HSEsol predicts that strontium titanium oxide (P4mm) (at 3 GPa) has a computed band gap of 3.26 eV. Experiment gives SrTiO3 (perovskite) a band gap of 3.2 eV (n-type anode, band-gap light photon energy).

HSE06@PBE predicts that NaZnAs (P4/nmm) (+2.25% biaxial strain in the (001) plane) has a computed band gap of 1.08 eV.

HSE06@PBE gives SrZrO3 (Pnma) (+1.5% biaxial strain in the (001) plane) a computed band gap of 5.62 eV.

DFT-HSE06 gives LiKTe2 (P6_3/mmc) (at 3 GPa) a computed band gap of 0.44 eV.

HSE06@PBE gives AlGaO3 (R3m) (+1.6% biaxial strain in the (11-20) plane) a computed band gap of 4.57 eV. When AlGaO3 (alloy, R-3c) is measured, the band gap is 6.45 eV (film, XPS energy-loss onset).

B3LYP predicts that BaSrHfZrO6 (Pmmm) (+1% uniaxial strain along [001]) has a computed band gap of 5.28 eV.

r²SCAN+D3(BJ) gives bismuth telluride iodide (P6_3mc) a computed band gap of 1.51 eV. Experimentally, BiTeI (trigonal polar layered, P3m1) has a band gap of 0.36 eV (optical spectroscopy).

HSE06@PBE predicts that SnGeC2 (Cm) has a computed band gap of 2.81 eV.